First-principles data

At the DD-r2SCANH with spin-orbit coupling level, YF3 (space group P-3c1) shows a theoretical bandgap energy of 12.8 eV.
According to r2SCAN+rVV10, cubic La (lanthanum metal) (space group I-43m, #217) has an enthalpy of formation of 0.1 eV atom⁻¹.
At the r²SCAN level, interstitial H in Sc12Ti12Ta8C31 (space group Pm-3m) shows a H binding energy (one added atom) of 1.53 eV, a partial atomic volume of a single added H atom of -0.6 Å3 and a M_tot(host cell + one H atom) − M_tot(host cell) of -0.94 μB.
At the RPBE level, an orthorhombic AlCr4B4(001) slab (space group Immm, #71) shows a RPBE ΔE_ads(*H) of -0.51 eV, a RPBE ΔE_ads(*S) of -2.33 eV and a ΔE_H* − ΔE_S* (RPBE) of 1.82 eV.
According to HSE, triclinic V8Y7O24 (space group P1, #1) has a theoretical bandgap energy of 1.5 eV.
At the HSE level, hexagonal CaLiAs (space group P63mc, #186) shows a theoretical smallest direct gap of 1.58 eV and a theoretical fundamental gap including spin–orbit effects of 1.54 eV.
At the r²SCAN level, spinel magnesium scandium selenide (space group Fd-3m, #227) shows a theoretical bandgap energy of 1.5 eV. In the lab, it shows an optical gap of 2.3 eV (a weak edge, below a stronger one near 2.8 eV, at 295 K, from a Tauc plot of absorption, on a powder).
According to r²SCAN, a monoclinic BeLi2SiSe4(032) slab (space group Pc, #7) (remark: perhaps lowered by a distortion) has an E_surf of 0.4 J m⁻².